Within rev-vdW-DF2, Zr2Te3I [#156] is found to have a V/N of 30 A^3/atom.

Sc2B2O5F2 [#65] was studied in r2SCAN, where its V/N equals 13 A^3/atom.

Within r2SCAN, Th3Si4 [Immm] is found to have a V/N of 23 A^3/atom.

Within HSE06, Li8GeO6 [#148] is found to have a V/N of 8 A^3/atom. In experiments on Li8GeO6 (P63cm), the volume is 9.37 Å³/atom (diffraction).

LiBrO3·H2O [P1] was studied in vdW-DF3-opt2, where its V/N equals 12 A^3/atom.

Li2CuVS4 [#111] was studied in r2SCAN, where its V/N equals 24 A^3/atom.

PbSnCl2F2 [#31] was studied in r2SCAN+rVV10, where its V/N equals 20 A^3/atom.

Na4O(NO2)2 [#69] was studied in r2SCAN+rVV10, where its V/N equals 13 A^3/atom.

Sc2Zr4Ru3Pd3 [#164] was studied in r2SCAN, where its V/N equals 18 A^3/atom.

Co8S9Cl60 [#5] was studied in r2SCAN, where its V/N equals 24 A^3/atom.

Sr2NbO3N [#71] was studied in HSE06, where its V/N equals 15 A^3/atom.

Cs2K4HgS3 [#160] was studied in r2SCAN+rVV10, where its V/N equals 38 A^3/atom.

BaGa2Cl4 [#123] was studied in r2SCAN+D3, where its V/N equals 32 A^3/atom.

CoBe2 [#63] (ISPIN = 1) was studied in r2SCAN, where its V/N equals 8 A^3/atom.

Within r2SCAN, Zr2AsN [#194] is found to have a V/N of 16 A^3/atom.

Within r2SCAN, NbTcSb [#216] is found to have a V/N of 20 A^3/atom.

Within r2SCAN+rVV10, Ag2GaAl2 [#139] is found to have a V/N of 16 A^3/atom.

Within r2SCAN+rVV10, SnBrF [P212121] is found to have a V/N of 26 A^3/atom.

Within r2SCAN, BaSrCu4O4 [#119] is found to have a V/N of 16 A^3/atom.

Within optB86b-vdW, IrTeSe [#156] is found to have a V/N of 22 A^3/atom.

Within r2SCAN+rVV10, RbCdIn6 [#123] is found to have a V/N of 29 A^3/atom.

Within PBE, molybdenum borocarbide [#63] is found to have a V/N of 10 A^3/atom.

Within r2SCAN, Cu2ZnTiTe4 [Pmn21] is found to have a V/N of 28 A^3/atom.

Ba2Cu2ZrS5 [C2/m] was studied in r2SCAN+rVV10, where its V/N equals 22 A^3/atom.